[HSE06] AlPtHfLi (F-43m): electron effective mass = 1.40 m_e
[CHGNet 0.3.0 (machine-learned potential)] WHfSc2O (P4/mmm) (remark: without LO-TO splitting): highest zone-center phonon = 259 cm-1
[SevenNet-0 (machine-learned potential)] CuAuZr (I4mm): elastic constant C44 = 26.37 GPa, Poisson's ratio (Hill average) = 0.438
[LDA] Ga2Se5 (C2/m): formation energy = -0.37 eV/atom
[GW (G₀W₀@HSE06)] Cd6S4SeTe (P3m1): calculated band gap = 0.92 eV
[r2SCAN] LaAg2GeSi (I4mm) (remark: without LO-TO splitting): highest zone-center phonon = 348 cm-1
[LDA] K5RbP2 (P3m1): volume = 32.7 Å³/atom
[rVV10] TiBr2Cl (P1): lowest optical phonon at the zone centre (negative if imaginary) = 62.84 cm⁻¹
[r2SCAN] RaP2O6 (P-31m): calculated smallest direct gap = 5.205 eV
[HSE06+D3] HgF (I4/mmm), under 4 GPa pressure (remark: doubtful: two programs disagree under rVV10): calculated band gap = 1.75 eV
[SOGGA11] Ti3S4Se2 (P3m1), lattice fixed to that of Hf3S4Se2: calculated band gap = 0.18 eV
[r2SCAN] Hg2STe (I-42d), on the lattice of Cd2STe (remark: without LO-TO splitting): highest zone-center phonon = 255 cm-1
[HSE06] Co4Ca2B4ON (Cmmm): density of states within about 0.4 eV of the Fermi level = 0.253 states/eV per atom, shear modulus (Hill average) = 88.59 GPa, Young's modulus (Hill average) = 231.7 GPa, highest zone-centre vibration of the computed cell = 1148 cm⁻¹, Poisson's ratio (Hill average) = 0.307, longitudinal speed of sound in a polycrystal = 7.737 km/s
[TASK] SnGaPdLa (R3m): density of states within about 0.2 eV of the Fermi level = 0.373 states/eV per atom, mean Fermi velocity = 6.691 10⁵ m/s
[r2SCAN] NbB3 (R-3m), lattice fixed to that of MoB3: density of states within about 0.2 eV of the Fermi level = 0.375 states/eV per atom
[r2SCAN+SOC] AlZr4Ge (I422): formation energy = -0.61 eV/atom
[PET-OMat-S (machine-learned potential)] In3Sc2AlN6 (P3m1): lowest optical phonon at the zone centre (negative if imaginary) = 67.14 cm⁻¹, mean lattice thermal conductivity at 300 K = 3.898 W/(m K), lattice thermal conductivity across the c axis at 300 K = 3.904 W/(m K), lattice thermal conductivity along the c axis at 300 K = 3.887 W/(m K), mean lattice thermal conductivity at 300 K with a single isotope of each element = 3.899 W/(m K)
[PET-MAD-S 1.6 (machine-learned potential)] Al3ScN4 (P3m1), (0001) biaxial strain, ε = -0.5%: volume = 11.3 Å³/atom
[LDA] stannite SnZnCu2Se4, (110) biaxial strain, ε = -2%: volume = 21.6 Å³/atom [experiment: unstrained SnZnCu2Se4 (I-42m): volume = 22.93 Å³/atom (diffraction)]
[B3PW91] Zn3Hg3Se5Te (P3m1): volume = 27.5 Å³/atom
[LAK] AgCuSc2Se4 (Cm), under 1.5 GPa pressure: calculated band gap = 1.27 eV
[PBEsol] Sn4Se3S (Cm) (remark: without LO-TO splitting): highest zone-center phonon = 265 cm-1
[PBEsol] rhombohedral BiBaO3, -1.6% [0001] uniaxial strain: energy relative to the unstrained cell = 1.610 meV/atom, uniaxial stress, positive in tension = -2.031 GPa
[r2SCAN+D3(BJ)] VN2S6 (R3), (0001) biaxial strain, ε = +0.75%: lowest optical phonon at the zone centre (negative if imaginary) = 122.3 cm⁻¹